First-principles data

Formula & Symmetry & System & expt. & Method & Result \\
\hline
Ba₂BiTaO₆ & R-3, no. 148 & +1.2% shear strain between [1-100] and [0001] & Ba2BiTaO6 (R-3): band gap 3.2 eV (film, 40 nm, optical absorption) & HSE12 & calculated band gap 3.9 eV \\
ordered W₀.₅Mo₀.₅IrCo₂ & Amm2, no. 38 & - & - & DFT (r2SCAN) & density of states within about 0.2 eV of the Fermi level 0.487 states/eV per atom; spin polarisation near the Fermi level 15.16 %; largest spin moment on one atom 1.275 μB \\
Th₂NAsO & P1, no. 1 & - & - & DFT (PBEsol) & volume 19 Å³ per atom \\
rocksalt NbC & Fm-3m, no. 225 & - & volume 11.16 Å³/atom (diffraction) & BLYP & volume 12 Å³ per atom \\
TiNb₂Ru₄Al & R-3m, no. 166 & - & - & hybrid DFT (HSE06) & volume 15 Å³ per atom \\
ordered Hf₀.₅Zr₀.₅CuGa & P-3m1, no. 164 & - & - & r2SCAN+rVV10 & volume 16 Å³ per atom \\
ordered Cs₀.₅Rb₀.₅LaO₂ & P-6m2, no. 187 & - & - & G0W0+BSE & refractive index at 589 nm with excitons 1.998 \\
AuCu₂GaS₄ & I-42m, no. 121 & - & - & DFT (r2SCAN) & density of states within about 0.2 eV of the Fermi level 0.644 states/eV per atom \\